DFT results

We ran r2SCAN shifted to the HSE06 gap with spin–orbit coupling on Fr2AgAsI6 (space group Fm-3m) and found that its long-wavelength limit of the optical refractive index n_∞ is 2.85, its clamped-ion dielectric permittivity ε(∞) is 8.13, its index of refraction at 589 nm is 3.79, its optical absorption edge at 1 μm⁻¹ (direct transitions only) is 1.49 eV, its calculated optical absorption onset relative to E_g is 0.78 eV and its optical absorption edge at 10 μm⁻¹ (direct transitions only) is 1.81 eV. We ran r²SCAN on Rb₃Be₂F₈ (space group R3̄m) and found that its interband imaginary permittivity ε″ at 3 eV is 0.04 and its interband imaginary permittivity ε″ at 5 eV is 0.00. When C₁₀H₁₀AgBF₄N₄S (space group P2₁2₁2) is calculated with r2SCAN+rVV10, the linear pressure coefficient of E_g is -31.1 meV/GPa, the calculated slope of E_g versus the natural logarithm of volume is 0.54 eV, the calculated slope of the minimum direct gap vs. ln(V/V_0) is 0.49 eV and the bulk modulus is 17.3 GPa. We ran r2SCAN+rVV10 on Cs₃Li₂PuBr₉ (space group P3̄m1) and found that its hole effective mass in the ab plane is 1.6 m₀ and its m*_h,∥c is 32 m₀. When SrRh₄Ga₆ (space group P6̄m2) is calculated with r²SCAN, the interband imaginary permittivity ε″ at 0.5 eV is 115, the interband imaginary permittivity ε″ at 0.75 eV is 69, the interband imaginary permittivity ε″ at 1 eV is 57, the interband imaginary permittivity ε″ at 1.25 eV is 37, the interband imaginary permittivity ε″ at 1.5 eV is 23 and the interband imaginary permittivity ε″ at 2 eV is 18. When FrCeCuS₃ (space group Cmcm) is calculated with r2SCAN+rVV10, the electron occupation of the 5d subshell per cerium atom is 2.2, the electron occupation of the 4f subshell per cerium atom is 1.0, the band center ε_4f − E_VBM of occupied Ce states is -0.97 eV, the electron occupation of the 3d subshell per copper atom is 9.7, the band center ε_3d − E_VBM of occupied Cu states is -1.80 eV and the electron occupation of the 3p subshell per sulfur atom is 4.7. When NbCoGe (space group F4̄3m) is calculated with r²SCAN, the linear pressure coefficient of E_g is 4.2 meV/GPa, the calculated slope of E_g versus the natural logarithm of volume is -0.81 eV, the calculated slope of the minimum direct gap vs. ln(V/V_0) is -0.70 eV and the bulk modulus is 195 GPa. When Ca₂Co₂Ge₂C (space group C2/m) is calculated with r²SCAN, the Ca 3d partial density of states at the Fermi level per eV per Ca atom is 0.27, the Co 3d partial density of states at the Fermi level per eV per Co atom is 0.66, the Ge 4s partial density of states at the Fermi level per eV per Ge atom is 0.020, the Ge 4p partial density of states at the Fermi level per eV per Ge atom is 0.34 and the C 2p partial density of states at the Fermi level per eV per C atom is 0.23. When RbLaF4 (space group P4/mmm) is calculated with r²SCAN, the hole effective mass in the ab plane is 2.7 m₀. We ran r²SCAN on Ti6Ni5Pd (space group C2/m) and found that its Ti 3d partial density of states at the Fermi level per eV per Ti atom is 0.84, its Ni 3d partial density of states at the Fermi level per eV per Ni atom is 0.42 and its Pd 4d partial density of states at the Fermi level per eV per Pd atom is 0.22. We ran r2SCAN with spin–orbit coupling on RbLuMo₂O₈ (space group P3̄m1) and found that its hole-band spin splitting is 0.00 meV, its coefficient α of the SOC-induced valence-band spin splitting is 0.00 eV Å, its spin splitting of the conduction band is 0.00 meV and its k-linear conduction-band spin-splitting coefficient is 0.00 eV Å. We ran r²SCAN on Pd₅Te₇ (space group C2/m) and found that its lightness in the CIE L*a*b* color space is 86, its a* coordinate in CIELAB color space is 0.00, its b* (CIELAB color) is 4 and its CIE 1976 a,b chroma is 4. When Al₂RhBr₈ (space group C2/m) is calculated with r2SCAN+rVV10, the hole mass m_h at 18 degrees from [101̄] is 49 m₀. We ran r2SCAN+U on RaU(PO₄)₂ (space group C2/c) and found that its net magnetic moment μ is 0.17 μB/atom. We ran r2SCAN+rVV10 shifted to the HSE06 gap on CsYSiS₄ (space group P2₁) and found that its refractive index at 589 nm for light polarized nearly perpendicular to the ab plane is 2.17, its refractive index n along [010] at λ = 589 nm is 2.20 and its n(589 nm) at 8° from the a axis is 2.24. When Ba₂MnF₆ (space group P3̄m1) is calculated with r2SCAN with spin–orbit coupling, the magneto-crystalline anisotropy energy density K_MCA is 0.019 MJ/m³ and the E_MCA is 0.016 meV per magnetic atom. We ran r²SCAN on NiMn5S8 (space group F-43m) and found that its volume-normalised absorption cross-section of a small spherical particle in water over 400–700 nm is 15 μm²/μm³ and its volume-normalised absorption cross-section of a small spherical particle in water over 700–1350 nm is 11 μm²/μm³. We ran r2SCAN+rVV10 on Ba₆Bi₂PTe (space group P2₁/c) and found that its volume is 45.2 A^3/atom. As measured, Y2Se3 (Fddd) has a density of 5.13 g/cm³. We ran r2SCAN+rVV10 on Y₂Se₃ (space group P2₁/m) and found that its hull distance is 60 meV atom⁻¹, its cohesion energy is 5.49 eV atom⁻¹ and its D_calc is 4.77 g/cm³. When HoCo₂Si₂ (space group I4/mmm) is calculated with r²SCAN, the d_NN(Co–Si) is 2.25 Å and the d_NN(Ho–Si) is 2.99 Å. When ZnTiN₂ (space group P3m1) is calculated with r²SCAN, the linear pressure coefficient of E_g is -1.5 meV/GPa, the calculated slope of E_g versus the natural logarithm of volume is 0.32 eV, the calculated slope of the minimum direct gap vs. ln(V/V_0) is -1.22 eV and the bulk modulus is 215 GPa. We ran r²SCAN on CaIn₈ (space group I4/mmm) and found that its density of states at the Fermi level is 0.42 per eV per atom. We ran r²SCAN on TiPdPtGa (space group I-4m2) and found that its density of states at the Fermi level is 0.31 per eV per atom. In the lab, AgCrSe2 (R3m) shows a bulk modulus of 57.8 GPa (roughly, at room temperature, from ultrasonic speeds of sound). We ran r²SCAN on AgCrSe₂ (space group R3m) and found that its linear pressure coefficient of E_g is 8.3 meV/GPa, its calculated slope of E_g versus the natural logarithm of volume is -0.62 eV, its calculated slope of the minimum direct gap vs. ln(V/V_0) is -0.46 eV, its logarithmic volume derivative of the magnetic moment is 0.47 and its bulk modulus is 74.6 GPa. We ran r2SCAN+rVV10 on B₃S₃Br₃ (space group P2₁/c) and found that its average QTAIM atomic volume of B is 4.4 Å³, its average QTAIM atomic volume of S is 31.0 Å³ and its average QTAIM atomic volume of Br is 38.3 Å³. When RaSr₃I₈ (space group R3̄m) is calculated with r2SCAN+rVV10, the volume is 47.6 A^3/atom. We ran r2SCAN with spin–orbit coupling on La4PdO7 (space group C2/m) and found that its hole-band spin splitting is 0.00 meV, its coefficient α of the SOC-induced valence-band spin splitting is 0.00 eV Å, its spin splitting of the conduction band is 0.00 meV and its k-linear conduction-band spin-splitting coefficient is 0.00 eV Å. When SrPd(SeO₃)₂ (space group C2/c) is calculated with r²SCAN, the average QTAIM atomic volume of Sr is 17.5 Å³, the average QTAIM atomic volume of Pd is 17.4 Å³, the average QTAIM atomic volume of Se is 15.0 Å³ and the average QTAIM atomic volume of O is 15.7 Å³. When Mg2Zr2Ag (space group I4/mmm) is calculated with r²SCAN, the Zr 4d partial density of states at the Fermi level per eV per Zr atom is 1.03 and the Ag 4d partial density of states at the Fermi level per eV per Ag atom is 0.025. When Y₃MgIn₂ (space group P4/mmm) is calculated with r²SCAN, the unscreened Drude ħω_p is 2.87 eV, the lowest principal unscreened plasma frequency is 2.04 eV, the energy of the lowest plasmon mode is 12.24 eV, the plasmonic FOM (−Re ε/Im ε) at 633 nm is 0.22, the solar absorptance of an opaque sample is 42 % and the T_vis of a 10 nm film is 22 %. When Mn₂RhTe₆ (space group P3̄1m) is calculated with r2SCAN+rVV10, the average partial charge on manganese by Bader partitioning is 0.83 e, the average partial charge on rhodium by Bader partitioning is -0.14 e and the average partial charge on tellurium by Bader partitioning is -0.25 e. We ran r²SCAN on La₂Pt₂Ga (space group Cmmm) and found that its d_NN(Pt–Ga) is 2.63 Å and its d_NN(La–Pt) is 2.98 Å.